At the r2SCAN level, Sr3Mg3Mn2Pt4O18 (#12) (remark: the magnetic order is undecided) shows a net magnetization of 0.2 μB/atom.
Measurements on Al2SiO5 (Pnma) find a band gap of 9.1 eV (single crystal, XPS valence edge plus core-level electron energy loss onset). At the HSE06 level, Al2SiO5 (R32) shows a calculated bandgap energy of 7.6 eV.
At the a learned potential, harmonic, on a structure that the potential relaxed and DFT didn't level, NiAl8Ge (#123) shows a wavenumber of the lowest-lying q = 0 optical phonon computed with an ML potential (negative for an unstable mode) of -37 cm-1, a maximum phonon frequency at Γ from a machine-learned interatomic potential (no NAC) of 310 cm-1, a lowest vibrational wavenumber among modes that double the unit cell (machine-learned force field, negative when imaginary) of -34 cm-1, a frequency of the most unstable phonon mode with a machine-learned interatomic potential (negative, or 0 if all modes are stable) of -37 cm-1 and a highest phonon frequency from a machine-learned interatomic potential of 337 cm-1.
According to r2SCAN, the (110) surface of HgZn7Te8 (F-43m) has a surface energy per unit area of 0.3 J/m^2.
According to r2SCAN, PdPtS2 (P42/m) has a formation energy of -0.5 eV atom⁻¹.
At the r2SCAN+U level, Fe3Ge2O8 (#12) shows a bulk modulus B0 of 89 GPa.
According to strained cells' stresses (r2SCAN+rVV10), BiRhSe (#61) (temperature: 600, bands: hse06, carriers: electrons, doping: 19) has a longitudinal elastic constant cl (input to AMSET) of 195 GPa.
According to r2SCAN, the (2 0 1) Nb2Ni surface (#136) has a surface energy per unit area of 2.6 J/m^2.
At the r2SCAN+rVV10 level, the (10-11) LiVCl6 surface (#148) (remark: may be polar) shows a surface energy per unit area of 0.3 J/m^2.
At the r2SCAN level, AlHf7N8 (#156) shows a minimum plasma energy over polarizations of 0.93 eV, a second-largest principal plasma energy ħω_p as a fraction of the largest of 1, a solar absorptance of a flat surface of 16 %, a visible light transmittance of a film 10 nm thick of 62 %, a localised surface plasmon Q factor (−ε1/ε2) for 800 nm light of 8.36 and a 800 nm reflectivity of 96 %.
At the r2SCAN+D4 level, BiScAlTe3 (#166) shows a density of 5.52 g/cc.
At the r2SCAN level, MgGeTeO6 (P312) shows a density of 5.47 g/cc, an energy above the convex hull of competing phases of -2 meV per atom and an atomization energy per atom of 4.56 eV atom⁻¹.
According to r2SCAN+rVV10, the (10-1) surface of K3TeSeSCl (Pm) has a surface energy per unit area of 0.3 J/m^2.
At the Meep, on r2SCAN with the gap of HSE06 level, Cu4Si2SeS5 (#8) shows an extinction ratio of the wire-grid polariser at a wavelength of 248 nm of 55.4 dB and a transmittance of the wire-grid polariser at a wavelength of 248 nm of 40 %.
At the r2SCAN+U, with independent particles level, copper(II) pyrovanadate (#14) (gap: own, wavelength: 193, period: 100, width: 30, height: 150) shows a refractive index n of the film at 193 nm of 1.84 and a k (film, λ = 193 nm) of 1.40.
According to r2SCAN, Tc2Os7C (#187) has a shear modulus μ of 260 GPa and a tensile modulus of 645 GPa.
At the r2SCAN+rVV10 level, Na3WSb3Te2O18 (#150) shows a formation energy of -1.7 eV atom⁻¹.
According to r2SCAN, Zn2Be3Si5N10 (#24) has a volume of 9 Å^3/atom.
At the r2SCAN+rVV10, with independent particles level, Hg3TaW2S6 (#38) (gap: HSE06, wavelength: 193, period: 100, width: 30, height: 150) shows a refractive index n of the film at 193 nm of 2.04 and a k (film, λ = 193 nm) of 1.94.
According to r2SCAN+U, Ti3GeO8 (#115) has a formation energy of -2.9 eV atom⁻¹.
According to r2SCAN, CdSnIrO6 (#149) has a density of 7.55 g/cc, an energy above the convex hull of competing phases of 96 meV per atom and an atomization energy per atom of 4.33 eV atom⁻¹.
In the lab, ZrNiSn (F-43m) shows a thermal conductivity of 11.4 W/(m K) (295 K, quoted from Shen et al.). In the lab, ZrNiSn (half-Heusler, F-43m) shows a thermal conductivity of 17.2 W/(m K) (298 K, annealed one week). According to Boltzmann equation in PET-MAD, on a structure that the potential relaxed and DFT didn't, zirconium nickel stannide (#186) (temperature: 300) has an off-diagonal share of the lattice thermal conductivity at 300 K in an MLIP-based BTE calculation of 1.56 %, a four-phonon scattering fraction for heat-carrying phonons at 300 K (BTE, MLIP) of 4.6 %, a κ-weighted median phonon MFP (MLIP, BTE, 300 K) of 33.8 nm, a lattice contribution to the a-axis thermal conductivity at 300 K (MLFF + BTE) of 7.91 W/(m K), a phononic thermal conductivity κph parallel to the crystallographic b axis at 300 K from the BTE with a machine learning potential (MLP) of 7.91 W/(m K) and a lattice thermal conductivity along the c axis at 300 K (BTE, MLIP) of 9.10 W/(m K).
According to r2SCAN+U, Mn2InO5 (#55) (remark: without scattering by spins) has a r2SCAN+U phonon thermal conductivity in the a direction at 300 K from Boltzmann transport theory of 3.88 W/(m K), a b-axis lattice thermal conductivity κl at T = 300 K from Boltzmann transport theory at the r²SCAN+U level of 5.13 W/(m K), a κL along c at 300 K (r2SCAN+U, phonon BTE) of 7.35 W/(m K), a maximum directional κL at 300 K from the r2SCAN+U phonon Boltzmann transport equation of 7.35 W/(m K) and a κl,avg (300 K, isotopically pure, BTE, r²SCAN+U) of 5.50 W/(m K).
According to HSE06, Mg3As2I12 (P2/m) has a formation energy of -0.7 eV atom⁻¹.
At the r2SCAN level, Cu2ZnGe (#225) shows an rms group velocity of electrons at the Fermi energy of 9.27 10⁵ m/s, a plasma frequency along the a axis of 7.12 eV, a Drude plasma frequency for E ∥ b of 7.12 eV and an ωp,c of 7.12 eV.
At the r2SCAN level, K7Mg6CdH8F13 (#115) shows a calculated bandgap energy of 0.0 eV.
According to Boltzmann equation in PET-MAD, on a structure that the potential relaxed and DFT didn't, Rb2Cu2SiSe4 (#72) (temperature: 300) has a direction-averaged lattice thermal conductivity at 300 K from the phonon BTE with a machine-learning interatomic potential of 0.58 W/(m K), a BTE-calculated κ_latt in the direction of easiest heat flow at 300 K (ML interatomic potential) of 0.63 W/(m K), a lowest directional lattice thermal conductivity at 300 K from the Boltzmann transport equation with a machine-learning interatomic potential of 0.50 W/(m K), a κL,max/κL,min at 300 K (MLIP, BTE) of 1.25, an average lattice thermal conductivity without isotope scattering at 300 K from the Boltzmann transport equation with a machine-learned interatomic potential of 0.62 W/(m K) and a phonon ⟨Γ/ω⟩ at 300 K (MLIP, BTE) of 7.16 %.
At the r2SCAN level, Nb8CuCd (#99) shows a net magnetization of 0.0 μB/atom.
At the rev-vdW-DF2 level, carbon diselenide (#64) shows a density of 3.33 g/cc and an energy above the convex hull of competing phases of 741 meV per atom.
According to HSE06+D3, BONH2 (#4) has a calculated bandgap energy of 6.2 eV.
At the r2SCAN+rVV10 level, the (1 0 0) Cu3Ge5P6 surface (#217) shows a surface energy per unit area of 1.2 J/m^2.
Measurements on InN (P63mc) find a band gap of 0.7 eV (approximate). According to HSE06, InN (Pa-3) has a calculated bandgap energy of 0.0 eV.